Calculated properties

Compound	Symmetry	Method	Result	lab value
Na3InCl6	P-31c	r²SCAN+rVV10	V/N 24.7 A^3/atom	-
Ni3CdGe2	P6/mmm	r²SCAN	V/N 14.6 A^3/atom	-
Ti4BN2	#63	r²SCAN	formation energy -1.44 eV per atom	-
Ba2Ti5O9	#25	r²SCAN+U	V/N 12.4 A^3/atom	-
LiGaH4	#63	r²SCAN	net magnetization 0.00 μB per atom	-
Hf2BeSi(20-1) surface	#11	r²SCAN	surface energy σ 2.37 J/m^2	-
MnNi4	Cmmm	r²SCAN	theoretical band gap 0.00 eV	-
NbCrAl	#38	r²SCAN	formation energy -0.16 eV per atom	-
CsCl-type CaTl	-	r²SCAN+rVV10	density 7.23 g/cm3; energy relative to the most stable decomposition products -71 meV atom⁻¹; cohesive energy (E_coh) 2.82 eV per atom; density of states at the Fermi level 0.43 per eV per atom	-
SrBi2Mo4O16	#15	r²SCAN+rVV10	bulk modulus B0 60 GPa	-
Sr2HfS4	#61	HSE06	theoretical direct gap Eg^dir 2.41 eV	-
Cu2InGaTe4	I-4	HSE06	theoretical direct gap Eg^dir 1.16 eV	Cu2InGaTe4 (alloy, I-42d): band gap 1.27 eV (film, optical absorption)
Al2Si2O7	#15	r²SCAN+rVV10	bulk modulus B0 148 GPa	-
Pd6Au5Ge(123) surface	#71	r²SCAN	E_vac − EF 5.06 eV	-
InAsTe3	#160	vdW-DF-cx	formation energy -0.12 eV per atom	-
ZnGaAsS	#160	r²SCAN+rVV10	bulk modulus B0 76 GPa	-